{"formula": "TiVC", "sg": "Cm", "xc": "DFT (PBEsol)", "volume per atom [Å3/atom]": 12}
{"formula": "Rb2SeBr4", "sg": "I4/mmm", "case": "+2% biaxial strain in the (110) plane", "xc": "r2SCAN meta-GGA", "softest optical mode frequency at q = 0 (negative if unstable) [cm⁻¹]": 27.49, "mean electronic dielectric constant ε∞": 3.129, "n∞ (orientational average)": 1.769}
{"formula": "BaCaW2O8", "sg": "I-4m2", "case": "on the lattice of BaSrW2O8", "xc": "HSE06 hybrid DFT", "softest optical mode frequency at q = 0 (negative if unstable) [cm⁻¹]": -58.07}
{"formula": "Ti3S5Se", "sg": "R3", "xc": "HSE06+D3(BJ)", "softest optical mode frequency at q = 0 (negative if unstable) [cm⁻¹]": 113.8}
{"formula": "TiGeO4", "sg": "P2/c", "xc": "PET-OMat-S (machine-learned potential)", "volume per atom [Å3/atom]": 10}
{"formula": "HfPtPdCu", "sg": "I-4m2", "case": "+2.4% biaxial strain in the (001) plane", "xc": "r2SCAN meta-GGA", "volume per atom [Å3/atom]": 16}
{"formula": "NbGa", "sg": "Cmcm", "xc": "MACE-MPA-0 (machine-learned potential)", "remark": "without LO-TO splitting", "top zone-centre optical mode [cm⁻¹]": 244}
{"formula": "MgZn3Si2O8", "sg": "Cm", "xc": "SevenNet-0+D3(BJ) (machine-learned potential)", "volume per atom [Å3/atom]": 9}
{"formula": "InNbO4", "sg": "Cmcm", "xc": "DFT (PBEsol)", "remark": "without LO-TO splitting", "top zone-centre optical mode [cm⁻¹]": 890, "experiment": "InNbO4 (P2/c): highest zone-centre phonon = 817 cm⁻¹ (powder, Raman spectroscopy)"}
{"formula": "Cs2PdSe2", "sg": "Immm", "xc": "MS1", "ΔHf [eV per atom]": -1.0}
{"formula": "TlAs", "sg": "P4/nmm", "xc": "r2SCAN+rVV10", "mean Fermi velocity ⟨vF⟩ [10⁵ m/s]": 5.694}
{"formula": "Te4Sb3AsSe2", "sg": "Cm", "xc": "optPBE-vdW", "remark": "doubtful: the gap is so narrow that the bands may be inverted", "electron effective mass m* [m0]": 0.20}
{"formula": "In2PAs", "sg": "P3m1", "case": "+2.4% biaxial strain in the (0001) plane", "xc": "DFT (PBEsol)", "volume per atom [Å3/atom]": 28}
{"formula": "Sc2SbBi", "sg": "P6_3/mmc", "xc": "DFT-LDA", "stiffness matrix element C33 [GPa]": 116.4, "stiffness matrix element C44 [GPa]": 63.91, "Voigt-Reuss-Hill Poisson ratio ν_VRH": 0.272, "longitudinal wave speed cL in a polycrystal [km/s]": 4.228, "speed of sound (shear waves, polycrystal) [km/s]": 2.368, "Debye temperature (elastic) [K]": 269.2}
{"formula": "K3Cd2Cl7", "sg": "I4/mmm", "xc": "DFT (PBEsol)", "calculated band-gap energy [eV]": 2.5}
{"formula": "Ca2SnO4", "sg": "Pbam", "case": "-1.5% biaxial strain in the (001) plane", "xc": "PET-MAD-S 1.6 (machine-learned potential)", "remark": "without LO-TO splitting", "top zone-centre optical mode [cm⁻¹]": 628}
{"formula": "SnSi5C6", "sg": "P3m1", "xc": "DFT (PBEsol)", "stiffness matrix element C33 [GPa]": 502.4, "stiffness matrix element C44 [GPa]": 127.9, "Voigt-Reuss-Hill Poisson ratio ν_VRH": 0.192, "empirical Vickers hardness estimate [GPa]": 23.61, "longitudinal wave speed cL in a polycrystal [km/s]": 10.02, "speed of sound (shear waves, polycrystal) [km/s]": 6.187}
{"formula": "NbRhNi", "sg": "P6_3/mmc", "xc": "LDA+SOC", "calculated band-gap energy [eV]": 0.0}
{"formula": "YMg3", "sg": "P63/mmc", "case": "on the lattice of YAl3", "xc": "rVV10", "electronic density of states near the Fermi level (within about 0.2 eV) [states/eV per atom]": 0.647}
{"formula": "Ti2MoNi", "sg": "Fm-3m", "case": "on the lattice of Ti2MoAl", "xc": "DFT-LDA", "electronic density of states near the Fermi level (within about 0.2 eV) [states/eV per atom]": 0.575, "mean Fermi velocity ⟨vF⟩ [10⁵ m/s]": 3.215, "largest atomic spin magnetic moment [μ_B]": 0.000}
{"formula": "β-Al2TiO5", "case": "-1.2% uniaxial strain along [010]", "xc": "r2SCAN meta-GGA", "static dielectric constant κ": 14}
{"formula": "CsRb2As", "sg": "Fm-3m", "xc": "DFT (PBEsol)", "remark": "doubtful", "static dielectric constant κ": 25}
{"formula": "Ga2In3As3Sb2", "sg": "Imm2", "xc": "PET-MAD-S 1.6 (machine-learned potential)", "ΔHf [eV per atom]": -0.3}
{"formula": "HgCu2SiS2Se2", "sg": "Fmm2", "xc": "r2SCAN meta-GGA", "crystallographic density Dx [g/cc]": 5.751, "average distance from each atom to its closest neighbor [Å]": 2.282, "lattice parameter a [Å]": 7.926, "cell parameter along the b axis [Å]": 7.966, "c lattice constant [Å]": 10.57, "average of the 4 shortest interatomic distances from the Hg site [Å]": 2.642}
{"formula": "BeZnSn2As4", "sg": "I-4", "xc": "DFT-LDA", "calculated band-gap energy [eV]": 0.3}
{"formula": "Zn4SeS3F4", "sg": "P1", "xc": "DFT (PBEsol)", "electron effective mass m* [m0]": 0.71}
{"formula": "Ti6AgAu", "sg": "Pm-3", "xc": "PET-MAD-S 1.6 (machine-learned potential)", "speed of sound (shear waves, polycrystal) [km/s]": 2.979, "Debye temperature (elastic) [K]": 386.8}
{"formula": "Cs2P2SO5", "sg": "Imm2", "xc": "r2SCAN+D3(BJ)", "remark": "doubtful: it includes the strain energy of another functional's geometry", "ΔHf [eV per atom]": -2.0}
{"formula": "rock-salt GaN", "xc": "DFT (PBEsol)", "volume per atom [Å3/atom]": 9, "experiment": "GaN (P63mc): volume = 11.52 Å³/atom (diffraction)"}
{"formula": "low cristobalite (SiO2)", "case": "-1% biaxial strain in the (100) plane", "xc": "HSE06 hybrid DFT", "volume per atom [Å3/atom]": 15, "experiment": "unstrained SiO2 (P41212): volume = 14.36 Å³/atom (301 K, diffraction)"}
{"formula": "GaAlN2", "sg": "Pmmn", "case": "at 4 GPa", "xc": "PET-MAD-S 1.6 (machine-learned potential)", "volume per atom [Å3/atom]": 9}
{"formula": "Nb2O5", "sg": "C2/m", "case": "-0.8% uniaxial strain along [100]", "xc": "DFT (PBEsol)", "calculated smallest valence-to-conduction band gap at the same k-point [eV]": 2.759, "experiment": "unstrained Nb2O5 (orthorhombic T-phase, Pbam): band gap = 3.42 eV (powder, UV-vis spectroscopy)"}